Formula; Symmetry; experiment; Functional; Cell volume per atom [Å³ per atom]
SeO2; Pna2_1, #33; SeO2 (P42/mbc): volume 14.65 Å³/atom (173 K, diffraction); r2SCAN+rVV10; 14.4